Computed values

| compound | symmetry | method | cell volume per atom [A^3/atom] | experiment |
|---|---|---|---|---|
| Zn2SrK2O4 | C2/m, No. 12 | r2SCAN | 17 | - |
| AlGaY | P-6m2, No. 187 | r2SCAN+rVV10 | 21 | - |
| SrRhSi | P4/nmm | r2SCAN | 25 | - |
| YCuSb2 | P4/nmm | r2SCAN+rVV10 | 23 | - |
| SnTlTeCl | R3m, No. 160 | r2SCAN | 34 | - |
| Al3NaCs2F12 | R-3m, No. 166 | r2SCAN+rVV10 | 14 | volume 14.44 Å³/atom (diffraction) |
| CsSnO(BO3) | P-62m | r2SCAN | 14 | - |
| LaIr3Si2 | P6/mmm | r2SCAN | 17 | - |
| Sr5Si3 | I4/mcm, No. 140 | r2SCAN | 32 | volume 32.17 Å³/atom (298 K, diffraction) |
| SrIr2GeSi | I4mm | r2SCAN | 18 | - |
| Ru2YSi2 | I4/mmm, No. 139 | r2SCAN | 17 | - |
| PbTeO4 (lead tellurate) | C2/c, No. 15 | HSE06 | 14 | - |
| ZrHCl | R-3m, No. 166 | r2SCAN+rVV10 | 15 | - |
| HgPbSiSe4 | I-4, No. 82 | PBE | 28 | - |
| Ca2PdIn | Fm-3m | PBE | 25 | - |
| Ir2CaSi2 | I4/mmm, No. 139 | r2SCAN | 17 | - |
| 1T-TaSe2 | P-3m1 | optB86b-vdW | 22 | TaSe2 (P63/mmc): volume 21.58 Å³/atom (diffraction) |
| RuPdAs2Se2 | P2_1/c, No. 14 | r2SCAN+rVV10 | 18 | - |
| AuHf2C | P6_3/mmc, No. 194 | PBEsol | 16 | - |
| LuBr | R-3m | r2SCAN+rVV10 | 28 | - |
| Ba5Hg3Pb3 | P-6m2 | PBE | 37 | - |
| KC4N3 (potassium tricyanomethanide) | R32, No. 155 | HSE06+D3 | 19 | - |
| Cd2Pd | Pnma, No. 62 | LDA | 17 | - |
| ZrLaOS2 | Pnma, No. 62 | r2SCAN+rVV10 | 19 | - |
| MoVLiO6 | R3, No. 146 | r2SCAN+rVV10 | 11 | - |
| Au5Ca2Ba | Cmmm, No. 65 | r2SCAN | 25 | - |
| reedmergnerite (NaSi3BO8) | - | r2SCAN | 11 | volume 11.33 Å³/atom (diffraction) |
| Lu2Te4O11 | C2/c | r2SCAN+rVV10 | 14 | volume 13.98 Å³/atom (293 K, diffraction) |
| Ga2Pt2Y | I4/mmm, No. 139 | r2SCAN | 19 | - |
| PtNa | P6_3/mmc, No. 194 | r2SCAN | 17 | - |
| Ta2O4IBr | Amm2 | r2SCAN+rVV10 | 18 | - |
| TiCu2S4 | P-3m1, No. 164 | r2SCAN | 18 | - |